[evGW0@r2SCAN] O4TiZr (P-421m, No. 113), +1% axial strain in the [001] direction: calculated bandgap = 4.3 eV; vs measured: unstrained O4TiZr (alloy, Pbcn): band gap 3.65 eV (diffuse reflectance at room temperature)